Computed values

Compound; Symmetry; Case; Method; Remark; Result; experiment
antifluorite rubidium oxide; No. 225; -; r2SCAN+rVV10; -; E_coh 2.63 eV/atom; cohesive energy 177.8 kcal/mol (atomization energy per formula unit)
Fe4CaSb12 skutterudite; -; -; r2SCAN+rVV10; -; V/N 22.6 A^3/atom; -
wurtzite-stannite copper cadmium germanium sulfide; No. 31; structure relaxed at the r²SCAN level; an optimally tuned hybrid with spin-orbit coupling; -; theoretical energy band gap 1.87 eV; band gap 2.0 eV (wurtz-stannite, 300 K, average or recommended value)
monticellite (calcium magnesium orthosilicate); No. 62; -; r2SCAN; -; E_coh 6.04 eV/atom; -
D024 Ni3Ti; -; -; HSEsol; -; formation energy -0.47 eV/atom; formation enthalpy -33.5 kcal/mol, or -0.363 eV/atom (hexagonal, 298 K)
demicheleite-(Br) (bismuth sulfobromide); No. 62; -; r2SCANh; -; theoretical minimum direct band gap 2.91 eV; BiSBr (Pnma): smallest direct gap 1.97 eV (nanostructure, diffuse reflectance)
chalcopyrite silver aluminum telluride; -; -; vdW-DF3-opt2; -; "unit cell dimension a 6.353 Å; c 12.119 Å"; a = 6.309, c = 11.85 Å (chalcopyrite, 298 K)
Ba5(BO3)3F; Pnma; -; B3LYP; -; V/N 16.9 A^3/atom; volume 16.12 Å³/atom (293 K, diffraction)
orthorhombic antimony selenoiodide; No. 62; -; HSEsol; -; theoretical minimum direct band gap 2.00 eV; -
orthorhombic barium zinc fluoride; No. 36; -; r2SCAN; -; formation energy -3.42 eV/atom; -
hexagonal Nb-Au compound NbAu2; No. 191; -; r2SCAN+rVV10; -; E_coh 4.98 eV/atom; -
columbite calcium metaniobate; -; -; HSE06; -; formation energy -2.97 eV/atom; formation enthalpy -2675.2 kJ/mol (298 K)
tetragonal thallium cadmium iodide Tl4CdI6; No. 128; -; HSEsol; -; theoretical minimum direct band gap 2.50 eV; band gap 2.8 eV
TiFe; Pm-3m; -; r2SCAN+D3; -; "C33 439 GPa; C44 96.3 GPa; C66 96.3 GPa"; C44 74.9 GPa (B2 (CsCl type), ultrasonic resonance and velocity)
α-quartz germanium dioxide; No. 152; -; PBEsol; -; V/N 13.6 A^3/atom; volume 13.53 Å³/atom (diffraction)
ICl; P21/c; -; SCAN; -; V/N 35.7 A^3/atom; volume 35.72 Å³/atom (diffraction)
tetragonal bismuth copper oxyselenide; No. 129; structure relaxed at the r²SCAN level; LC-ωPBE; -; theoretical minimum direct band gap 5.41 eV; -
gamma-CuTi-type AgTi; -; -; MS2; -; "unit cell dimension a 2.899 Å; c 8.024 Å"; a = 4.11 Å (tP4)
auricupride (AuCu3); -; -; vdW-DF-cx; -; "isotropic shear modulus 53.5 GPa; E (polycrystalline average) 145 GPa; isotropic transverse contraction ratio 0.352; C11 204 GPa; C12 142 GPa; C13 142 GPa"; "C11 187 GPa (L1_2, single crystal, 298 K), C12 138.3 GPa (fcc, single crystal, ordered); AuCu3 (fcc, Fm-3m): Young's modulus 114.74 GPa (polycrystal)"
antiperovskite tetrairon nitride; -; -; PET-OMATPES (a learned potential that was trained on r2SCAN), at its own relaxed structure and not DFT's; -; formation energy -0.07 eV/atom; formation enthalpy -11.09 kJ/mol (298 K)
Dy-211 (CuDy2BaO5); -; -; r2SCAN; -; V/N 13.6 A^3/atom; volume 13.73 Å³/atom (diffraction)
rock-salt LiBr; Fm-3m; -; HSE06; -; theoretical minimum direct band gap 6.21 eV; band gap 7.6 eV (NaCl structure)
orthorhombic rubidium antimonide RbSb; No. 19; -; r2SCAN0; -; formation energy -0.61 eV/atom; formation enthalpy -0.5182 eV/atom (298.15 K, National Bureau of Standards selected value)
Na2Zn3(SeO3)4; C2/c; -; PBE0; -; "unit cell dimension a 12.528 Å; b lattice parameter 6.719 Å; c 14.722 Å; ∠(a, c) 89.99 degrees"; -
awaruite (Ni3Fe); -; -; vdW-DF-cx; -; "C33 310 GPa; C44 145 GPa; C66 145 GPa"; C44 124 GPa (298 K)
millerite (NiS); R3m; -; optB86b-vdW; -; formation energy -0.44 eV/atom; formation enthalpy -82 kJ/mol (millerite, 298.15 K)
hexagonal Ga3SmK3B12S12I; No. 182; -; vdW-DF-cx; -; formation energy -0.83 eV/atom; -
perovskite BaZrS3; Pnma; -; r2SCANh; of the electrons alone, at long wavelengths; "real part of the refractive index 2.75; birefringence Δn 0.0182"; -
beta-gallium oxide; -; -; revTPSS; -; "C33 317 GPa; C44 52.6 GPa; C66 87.1 GPa"; -
alpha-calcium tetraborate; -; -; PBE0; -; theoretical energy band gap 8.26 eV; -
chalcopyrite magnesium silicon phosphide; -; -; LAK; -; V/N 21.0 A^3/atom; volume 20.65 Å³/atom (diffraction)
magnesite (magnesium carbonate); -; -; r2SCAN; -; E_coh 5.78 eV/atom; cohesive energy 2707.7 kJ/mol (enthalpy of atomisation at 298 K)